DFT results

## ordered Hf0.75Zr0.25O2 in No. 115, biaxial ε∥ = -0.8%, (110) plane
LDA results
volume: 10.5 Å³/atom

## Fe3PtNi8 in No. 47
SevenNet-l3i5 (machine-learned potential) results
volume: 11.5 Å³/atom

## Ca2MnCr3O9 in No. 11
PBE+U results
volume: 10.7 Å³/atom

## In2AlN3 in No. 36, biaxial ε∥ = +2.25%, (100) plane
PBE+D4 results
volume: 14.1 Å³/atom

## CaMnAsBi in No. 139, biaxial ε∥ = +1.5%, (001) plane
MACE-MPA-0 (machine-learned potential) results
volume: 25.4 Å³/atom

## Ruddlesden-Popper Ba2SnO4 in No. 139, biaxial ε∥ = +1.5%, (110) plane
PBEsol results
volume: 16.5 Å³/atom
measured: unstrained Ba2SnO4 (I4/mmm): volume 16.17 Å³/atom (diffraction)

## Ru2IrNiSi8 in No. 10
r2SCAN results
volume: 14.5 Å³/atom

## ordered Hf0.5Zr0.5N in No. 123
r2SCAN results
volume: 11.8 Å³/atom

## MoNbAl4 in No. 3
PBE results
volume: 16.2 Å³/atom

## CuAuO2 in No. 166
PET-OMat-S (machine-learned potential) results
volume: 14.6 Å³/atom

## Sb in No. 229
PBE results
volume: 27.2 Å³/atom
measured: Sb (R-3m): volume 29.96 Å³/atom (4 K, diffraction)

## AgCoAl in I4mm, +4.5% biaxial strain in the (001) plane
MACE-MPA-0 (machine-learned potential) results
volume: 14.4 Å³/atom

## HfZrO4 in P-421m
PBE results
volume: 12.9 Å³/atom

## PbSn4Se5 in No. 139
PET-OMAD-S (machine-learned potential) results
volume: 26.7 Å³/atom

## GeSiO4 in C2, +1.6% biaxial strain in the (001) plane
PBE results
volume: 16.4 Å³/atom

## CuPt-ordered In2PAs in R3m
PBEsol results
volume: 26.8 Å³/atom

## ZrSSe in No. 12
GFN1-xTB (tight binding) results
remark: doubtful: it relaxed to a cell whose proportions differ from the given one's by over 8%
volume: 23.1 Å³/atom

## ordered In0.5Ga0.5Sb in No. 156
PBE+D4 results
volume: 32.0 Å³/atom

## TbCoGa in Pnma
PBE results
volume: 17.8 Å³/atom

## tetragonal Fe2As in P4/nmm, +0.75% biaxial strain in the (001) plane
PBE results
volume: 13.1 Å³/atom
measured: unstrained Fe2As (P4/nmm): volume 13.10 Å³/atom (diffraction)

## ordered Zr0.5Hf0.5Si2 in No. 12
SevenNet-0 (machine-learned potential) results
volume: 16.6 Å³/atom

## kesterite Cu2ZnSnS4
PBE results
volume: 20.5 Å³/atom
measured: volume 20.02 Å³/atom (293 K, diffraction)

## ordered Mg0.5Cd0.5S in No. 166, at 4 gigapascals
PBE+D3(BJ) results
volume: 17.7 Å³/atom

## MnFeCo6 in P4/mmm
PBE results
volume: 11.0 Å³/atom